Calculated properties

When CdHgSSe [P3m1, trigonal] (-1% biaxial strain in the (0001) plane) is calculated with PET-OMAD-S (machine-learned potential), the average volume per atom is 26 Å3/atom.
When ordered Hf₀.₅Zr₀.₅O₂ [R3̄m, rhombohedral] is calculated with DFT (PBE), the average volume per atom is 11 Å3/atom.
When the titanium vanadium nitride TiVN₂ [Pmm2, orthorhombic] is calculated with SevenNet-l3i5 (machine-learned potential), the average volume per atom is 9 Å3/atom.
We ran PET-OMAD-S (machine-learned potential) on SnS2 [P42/mnm] and found that its average volume per atom is 23 Å3/atom.
We ran PET-MAD-S 1.6 (machine-learned potential) on antiperovskite Sc₃InN [Pm3̄m, cubic] (-4.5% biaxial strain in the (001) plane) and found that its average volume per atom is 17 Å3/atom. In experiments on unstrained Sc3InN (Pm-3m), the volume is 17.60 Å³/atom (diffraction).
When the titanium tin oxide TiSn₃O₈ [I4̄2m, tetragonal] is calculated with DFT-LDA, the average volume per atom is 11 Å3/atom.
We ran DFT (PBE) on orthorhombic perovskite YScO₃ and found that its average volume per atom is 13 Å3/atom.
We ran EAM (force field) on intermetallic Pt₃Ag [Cmmm, orthorhombic] and found that its average volume per atom is 15 Å3/atom. Measurements on Pt3Ag (Pm-3m) find a volume of 14.83 Å³/atom (diffraction).
We ran DFT (PBE) on Ru2RhNiAl4 [R-3m] (-3% uniaxial strain along [0001]) and found that its average volume per atom is 13 Å3/atom.
When ordered Sc₀.₂₅Ga₀.₇₅N [P6̄m2, hexagonal] is calculated with DFT (PBE), the average volume per atom is 12 Å3/atom.
When ordered WS₀.₇₅Se₁.₂₅ [P3m1, trigonal] (+1% biaxial strain in the (0001) plane) is calculated with PBE+D3(BJ), the average volume per atom is 19 Å3/atom.
We ran vdW-DF-cx on trigonal GeSb₄Te₇ and found that its average volume per atom is 31 Å3/atom.
We ran PBE+U on the lithium bismuth vanadium oxide LiBi₅V₄O₁₈ [Cm, monoclinic] and found that its average volume per atom is 13 Å3/atom.
We ran PET-OMAD-S (machine-learned potential) on GeSc₂SeTe₃ [Imm2, orthorhombic] and found that its average volume per atom is 27 Å3/atom.
We ran SevenNet-0 (machine-learned potential) on GeSi₂O₆ [C2, monoclinic] and found that its average volume per atom is 14 Å3/atom.
We ran DFT-LDA on the scandium gallium oxide Sc₃GaO₆ [R3, rhombohedral] (at 8 GPa) and found that its average volume per atom is 10 Å3/atom.